1. w-BN in P6$_{3}$mc: GGA-PBEsol volume per atom 5.9 Å3/atom; vs measured: BN (F-43m): volume 5.91 Å³/atom (diffraction)
2. 4H-Ge in P63/mmc, started as P63/mmc: LDA volume per atom 22.3 Å3/atom; vs measured: Ge (Fd-3m): volume 22.64 Å³/atom (298 K, diffraction)